{"compound": "ordered Ge0.5Si0.5O2", "space_group": "Cmmm, orthorhombic", "system": "uniaxially strained by +2.4% along [001]", "method": "PBE+D3(BJ)", "ε∞ (isotropic average)": 3.932}
{"compound": "Ge3Pb5O8", "space_group": "Imm2, orthorhombic", "method": "DFT (PBE)", "remark": "doubtful: it includes the strain energy of another functional's geometry", "enthalpy of formation [eV per atom]": -1.08}
{"compound": "NbPBr", "space_group": "P-6m2, hexagonal", "system": "+0.75% equibiaxial strain in (0001)", "method": "PBE+D3(BJ)", "elastic strain energy [meV/atom]": 0.713, "mean in-plane normal stress in the tension-positive convention [GPa]": 0.707}
{"compound": "Mn-Ir compound MnIr3", "space_group": "Cmcm, orthorhombic", "system": "+2% equibiaxial strain in (001)", "method": "DFT (PBEsol)", "total magnetic moment per atom [μB per atom]": 0.00}
{"compound": "In3PSb2", "space_group": "P3m1, trigonal", "system": "with the lattice vectors of In3AsSb2", "method": "DFT (PBEsol)", "mean nearest-neighbour (NN) spacing [Å]": 2.709, "⟨d⟩ from the P site to its 4 NNs [Å]": 2.669}
{"compound": "CoNbS4", "space_group": "P-6m2", "method": "DFT-LDA", "density of states within about 0.2 eV of the Fermi energy [states/eV per atom]": 0.763}
{"compound": "ordered In0.5Ga0.5P0.5Sb0.5", "space_group": "Pmm2, orthorhombic", "method": "PET-MAD-S 1.6 (machine-learned potential)", "bulk modulus B0 [GPa]": 55}
{"compound": "La-Ta-Co-Au compound LaTaCoAu", "space_group": "Amm2, orthorhombic", "method": "MACE-MPA-0 (machine-learned potential)", "minimum optical phonon frequency ω_min at the Γ point (imaginary modes negative) [cm⁻¹]": 53.64}
{"compound": "niobium oxide (NbO2)", "space_group": "C2/m, monoclinic", "method": "DFT (PBEsol)", "d_min(Nb–any atom) [Å]": 1.786}
{"compound": "ZrTi2PtSi4", "space_group": "Pm", "system": "+3% uniaxial strain along [010], other dimensions held", "method": "DFT (PBE)", "density of states within about 0.2 eV of the Fermi energy [states/eV per atom]": 0.466, "elastic strain energy [meV/atom]": 9.044, "longitudinal stress in uniaxial tension (+) or compression (−) [GPa]": 6.141}
{"compound": "chromium aluminum niobium sulfide (Cr2AlNbS6)", "space_group": "R3, rhombohedral", "method": "PET-OMat-S (machine-learned potential)", "minimum optical phonon frequency ω_min at the Γ point (imaginary modes negative) [cm⁻¹]": 151.3}
{"compound": "B2 FeCo", "space_group": "Pm-3m, cubic", "method": "PW91", "enthalpy of formation [eV per atom]": -0.09}
{"compound": "ordered CdS0.5Te0.5", "space_group": "P3m1, trigonal", "system": "+0.75% equibiaxial strain in (0001)", "method": "SCAN", "elastic strain energy [meV/atom]": 0.607, "mean in-plane normal stress in the tension-positive convention [GPa]": 0.578}
{"compound": "In2BeP2S", "space_group": "P-6m2, hexagonal", "method": "PET-MAD-S 1.6+D3(BJ) (machine-learned potential)", "enthalpy of formation [eV per atom]": -0.16}
{"compound": "ordered Ga0.5Al0.5BN2", "space_group": "Amm2, orthorhombic", "system": "uniaxially strained by +2% along [100]", "method": "GW (G0W0@PBE)", "calculated min. direct gap [eV]": 4.476}
{"compound": "magnesium cadmium zinc oxide (MgCdZnO3)", "space_group": "P3m1, trigonal", "system": "-2% equibiaxial strain in (0001)", "method": "PET-OMat-S (machine-learned potential)", "elastic strain energy [meV/atom]": 7.874, "mean in-plane normal stress in the tension-positive convention [GPa]": -5.844}
{"compound": "ordered W0.5Mo0.5O3", "space_group": "P4mm, tetragonal", "method": "DFT (PBE)", "calculated min. direct gap [eV]": 0.165}
{"compound": "gallium indium oxide (GaInO3)", "space_group": "R3c, rhombohedral", "system": "+3% equibiaxial strain in (0001)", "method": "optB88-vdW", "CBM effective mass [mₑ]": 0.14}
{"compound": "Zn2HgS2Se", "space_group": "P3m1, trigonal", "method": "PET-OMat-S (machine-learned potential)", "C44 [GPa]": 22.00}
{"compound": "lanthanum lead titanium oxide (La2PbTiO6)", "space_group": "R-3, rhombohedral", "method": "DFT (PBE)", "calculated min. direct gap [eV]": 2.252}
{"compound": "ordered PbHf0.5Ti0.5O3", "space_group": "Pmm2, orthorhombic", "method": "LAK", "remark": "doubtful", "CBM effective mass [mₑ]": 1.32}
{"compound": "half-Heusler SnPtMn", "system": "12 GPa", "method": "PW91", "calculated energy gap [eV]": 0.00}
{"compound": "ordered In0.5Al0.5As0.5Sb0.25P0.25", "space_group": "Pm, monoclinic", "system": "-1% equibiaxial strain in (100)", "method": "HSE06 hybrid DFT", "calculated min. direct gap [eV]": 1.048}
{"compound": "SiO2", "space_group": "C2/c", "system": "-0.75% biaxial strain in the (001) plane", "expt.": "unstrained SiO2 (C2/c): volume 17.22 Å³/atom (diffraction)", "method": "DFT (PBE)", "mean atomic volume [Å³ per atom]": 15.3}